First-principles data

Calculations on Pb3ZnS4 (space group R-3m, no. 166) with MACE-MPA-0 (machine-learned potential) yield a volume of 24.2 Å³/atom.
With DFT (r2SCAN), we obtain for rock salt NaCl (pressure: 3 GPa) a volume of 20.0 Å³/atom. In experiments on NaCl (Fm-3m) at ambient pressure, the volume is 21.99 Å³/atom (293 K, diffraction).
With DFT (PBEsol), we obtain for SbBN2 (space group P3m1, no. 156) a volume of 10.5 Å³/atom.
Calculations on La5ScO9 (space group P3m1, no. 156) with DFT (PBEsol) yield a volume of 15.1 Å³/atom.
With MACE-MPA-0 (machine-learned potential), we obtain for SrCaScIrO6 (space group F-43m, no. 216) a volume of 12.9 Å³/atom.
With GFN1-xTB (tight binding), we obtain for zinc-blende BP (space group F-43m) (-3% uniaxial strain along [110]) a volume of 11.7 Å³/atom. Measurements on unstrained BP (F-43m) find a volume of 11.77 Å³/atom (diffraction).
Calculations on YReOs2Si2 (space group Cmmm, no. 65) (pressure: 4.5 GPa) with DFT (PBE) yield a volume of 16.2 Å³/atom.
Calculations on Cd6MgSeTe6 (space group Cm, no. 8) with DFT (PBE) yield a volume of 35.0 Å³/atom.